First-principles data

Within WC, cubic BaF$_2$ (space group Fm$\bar{3}$m) (ε_[001] = +2.4%, uniaxial) is found to have a volume of 19.8 Å³/atom. As measured, unstrained BaF2 (Fm-3m) has a volume of 19.86 Å³/atom (diffraction).
Within PET-MAD-S 1.6+D3(BJ) (machine-learned potential), CaZn$_2$P$_2$ (space group P$\bar{3}$m1) (under 10 GPa pressure) is found to have a volume of 16.7 Å³/atom. Measurements on CaZn2P2 (P-3m1) at ambient pressure find a volume of 19.31 Å³/atom (diffraction).
rock-salt ScS (space group Fm$\bar{3}$m) (ε_[110] = +2.25%, uniaxial) was studied in r2SCAN, where its volume equals 17.8 Å³/atom. In experiments on unstrained ScS (Fm-3m), the volume is 17.23 Å³/atom (diffraction).
Within CHGNet 0.3.0 (machine-learned potential), rock-salt TaC (space group Fm-3m) (at 4 GPa) is found to have a volume of 11.1 Å³/atom. As measured, TaC (Fm-3m) at ambient pressure has a volume of 11.04 Å³/atom (diffraction).